DFT results

When L21 ZnCo₂Ge (using the FeCo₂Ge cell parameters) is calculated with SevenNet-0 (machine-learned potential) (remark: without LO-TO splitting), the highest-frequency Γ mode without LO–TO splitting is 210 cm⁻¹. When Cd2SSe (space group P3m1) is calculated with HSE06, the computed band gap Eg is 1.74 eV. In the lab, BiTeBr (P3m1) shows an electron mass of 0.16 m_e (in the basal plane, Shubnikov-de Haas oscillations). When BiTeBr (space group Pnma) is calculated with PBEsol+D3, the electron effective mass m* is 0.25 m0. We ran PBEsol on FeWN2 (space group P-6m2) (+0.75% shear strain between [11-20] and [0001]) and found that its average nearest-neighbor distance is 2.105 angstrom, its smallest first-neighbour distance of nitrogen is 2.104 angstrom and its distance from nitrogen to the furthest atom in its first coordination sphere is 2.129 angstrom. We ran PBE on an isolated sheet of NiCl₂ and found that its maximum atom-resolved spin moment is 1.480 Bohr magnetons. We ran PBE on ZrTaCSi (space group R3m) (at p = 9 GPa) and found that its ΔV/V is -4.600 %. When ZnCdSn₂O₆ (space group R3) (under uniaxial strain of +2.4% in the [0001] direction) is calculated with PET-MAD-S 1.6+D3(BJ) (machine-learned potential), the ΔE vs. the undeformed cell is 3.276 meV per atom and the applied uniaxial stress (σ > 0 for tension) is 3.610 GPa. We ran LDA on In5P4As (space group R3m) and found that its average volume per atom is 25.3 Å³/atom. We ran SevenNet-l3i5 (machine-learned potential) on InCuS (space group Cmme) (remark: doubtful: it relaxed to a cell whose proportions differ from the given one's by over 8%) and found that its ΔHf is -0.08 eV per atom. When W₃MoO₁₂ (space group Amm2) (under uniaxial strain of -3% in the [100] direction) is calculated with PET-MAD-S 1.6 (machine-learned potential), the ΔE vs. the undeformed cell is 8.251 meV per atom and the applied uniaxial stress (σ > 0 for tension) is -6.351 GPa. When RhCo₂CuAl₂ (space group P-4m2) is calculated with PBEsol, the computed band gap Eg is 0.00 eV. We ran r2SCAN on MgCo₆P₄ (space group P-6m2) (+2% strain along the [0001] axis, no transverse cell relaxation) and found that its computed band gap Eg is 0.00 eV. We ran vdW-DF-C09 on Cs₂ZrF₄Cl₂ (space group P4/mmm) (remark: doubtful: it includes the strain energy of another functional's geometry) and found that its ΔHf is -2.86 eV per atom. When Ba2PbTiO6 (space group P4/mmm) (at 8 GPa) is calculated with PBE, the average volume per atom is 14.0 Å³/atom. Experiment gives unstrained PdSi (B31, Pnma) a band gap of 0 eV (a metal, no gap). We ran rev-vdW-DF2 on MnP-type PdSi (space group Pnma) (+0.75% biaxial strain in the (001) plane) and found that its computed band gap Eg is 0.00 eV. We ran PBEsol on MnCoFe2 (space group C2/m) (+3.38% shear strain between [100] and [010]) (remark: doubtful) and found that its average nearest-neighbor distance is 2.416 angstrom, its smallest first-neighbour distance of cobalt is 2.418 angstrom and its distance from cobalt to the furthest atom in its first coordination sphere is 2.480 angstrom.